Computed values

Formula	Space group	System	Functional	Remark	Result	measured
rhombohedral V16Cd8C11(0001) slab	R-3m	-	DFT-PBEsol	-	surface energy γ 0.71 J m⁻²	-
PbBi4Ge5O18	P1	-	r2SCANh	-	mean atomic volume 15.2 Å^3/atom	-
tetragonal V5B6(110) slab	I4_1/amd	-	DFT-r2SCAN	-	workfunction 4.64 eV	-
triclinic LiZn3InS5	P1	-	r2SCAN+rVV10	-	mean atomic volume 20.5 Å^3/atom	-
hexagonal LaY2N3	P6_1	-	DFT-r2SCAN	-	formation energy per atom -1.70 eV per atom	-
LuY3S6	P21/m	-	r2SCAN+rVV10	-	K0 89 GPa	-
Sc4N3	R-3m	-	DFT-r2SCAN	-	elongation of the Wulff shape 1; particle flatness (Wulff model) 1.08; weighted surface energy of the Wulff shape 1.39 J m⁻²; formation energy of a 5 nm nanoparticle -1.711 eV per atom	-
tetragonal Ta2Ir2GaSb(110) slab	I-42d	-	r2SCAN+rVV10	-	surface energy γ 2.59 J m⁻²	-
BaNiP	Cmce	-	DFT-r2SCAN	-	modulus of rigidity 32 GPa; Young's modulus E 84 GPa	-
tetragonal Co9PtAl5Te2	I4mm	-	DFT-r2SCAN	the magnetic order is undecided	maximum local moment m_max 2.24 μB; volume magnetization μ0M 0.40 T; absolute DOS spin polarization at EF 19 %; lowest energy among non-FM spin configurations, referenced to FM 1 meV per magnetic atom	-
Lu5Pd4Zr10N20	C2/m	(13-1) surface	DFT-r2SCAN	-	workfunction 4.09 eV	-
tetragonal MnPdHg	I4mm	-	DFT-r2SCAN	-	mean atomic volume 16.8 Å^3/atom	-
rhombohedral Sr2MgCdSb2Te(01-18) slab	R3m	-	r2SCAN+rVV10	-	surface energy γ 0.62 J m⁻²	-
MgAl2GeP4	I-4	-	DFT-r2SCAN	-	mean atomic volume 21.2 Å^3/atom	-
monoclinic Ge2SeS	P2_1/m	-	DFT-HSE06	-	calculated lowest direct bandgap 1.60 eV	Ge2SeS (alloy, Pnma): smallest direct gap = 1.38 eV (polarised absorption and photoreflectance)
orthorhombic La2AgCuO2Se2(121) slab	Pccm	slab: large	the study of adsorption in HSE06+D4 (starting from r2SCAN's structures)	-	energy of adsorption of CO from the D4-corrected HSE06 hybrid functional -0.56 eV	-